K3CdB5O10 (P21/c): calculated and measured properties

Volume: experiment: 13.75 Å³/atom (296 K, diffraction) | calculated: r2SCAN0 13.32 Å³/atom; optB86b-vdW 13.43 Å³/atom; PBE+D3 14.04 Å³/atom; r2SCAN meta-GGA 13.47 Å³/atom; BEEF-vdW 14.84 Å³/atom; rev-vdW-DF2 13.69 Å³/atom; vdW-DF-cx 13.7 Å³/atom; rVV10 13.58 Å³/atom; HSE06+D3 13.24 Å³/atom; r2SCAN+D4 13.27 Å³/atom; MS2 14.15 Å³/atom; revPBE+D3 14.1 Å³/atom; optB88-vdW 13.48 Å³/atom; LAK 13.44 Å³/atom